Within HSE06, RbTlCl2 (Fm-3m) is found to have a theoretical band gap of 4.81 eV.
Within HSE06, Hg2MoO4 (P2/c) is found to have a theoretical band gap of 2.78 eV.
CaCl4Hg (P4/nbm) was studied in G0W0 with spin-orbit coupling, where its theoretical band gap equals 4.96 eV.
O4SeSiY2 (Pbcm) was studied in HSE06, where its theoretical band gap equals 3.59 eV.
Within DD-r2SCANH with spin-orbit coupling, O6TeZn3 (R3) is found to have a theoretical band gap of 4.31 eV.
BaPtS6 (R-3) was studied in HSE06, where its theoretical band gap equals 1.57 eV.
Sb3AsO6 (P-1) was studied in HSE06, where its theoretical band gap equals 3.33 eV.
Within HSE06, GaTeCl (Pnnm) is found to have a theoretical band gap of 3.08 eV.
Within r²SCAN, HLi4 (R-3m) is found to have a theoretical band gap of 0.00 eV.
C4HfN8Sr2 (C2/m) was studied in r²SCAN, where its theoretical band gap equals 2.72 eV.
KLi3Se4Ti (P-43m) was studied in HSE06, where its theoretical band gap equals 3.31 eV.
Within HSE06, ClPSi (P3m1) is found to have a theoretical band gap of 3.07 eV.
Within rev-vdW-DF2, HfSSe (P3m1) is found to have a theoretical band gap of 0.57 eV.
In experiments on AsFeS (P21/c), the band gap is 0.78 eV. Within HSE06, arsenopyrite (AsFeS) is found to have a theoretical band gap of 1.28 eV.
Measurements on WS2 (P63/mmc) find a band gap of 1.4 eV (layered van der Waals crystal, 300 K, ionic liquid-gated ambipolar transistor transfer curves). Within HSE06+D3, WS2 (P63/mmc) is found to have a theoretical band gap of 1.29 eV.
F16Pb2Sn4Zr (C2/c) was studied in r2SCAN+rVV10, where its theoretical band gap equals 4.33 eV.
MgZn12 (P6/mmm) was studied in r²SCAN, where its theoretical band gap equals 0.00 eV.
MgCu2-type BaPt2 was studied in GGA-PBEsol, where its theoretical band gap equals 0.00 eV.
AsNbRu (P63mc) was studied in HSE06, where its theoretical band gap equals 0.00 eV.
Li4MoO5 (Cc) was studied in HSE06, where its theoretical band gap equals 3.89 eV.
Within HSE06, ClFSn (Pnma) is found to have a theoretical band gap of 4.24 eV.
Within r2SCAN+rVV10, Hg2Li2Te3 (Imm2) is found to have a theoretical band gap of 0.42 eV.
Cu2Te4ThTl2 (C2/m) was studied in HSE06, where its theoretical band gap equals 1.04 eV.
CuRhZr4 (P4/nbm) was studied in r²SCAN, where its theoretical band gap equals 0.00 eV.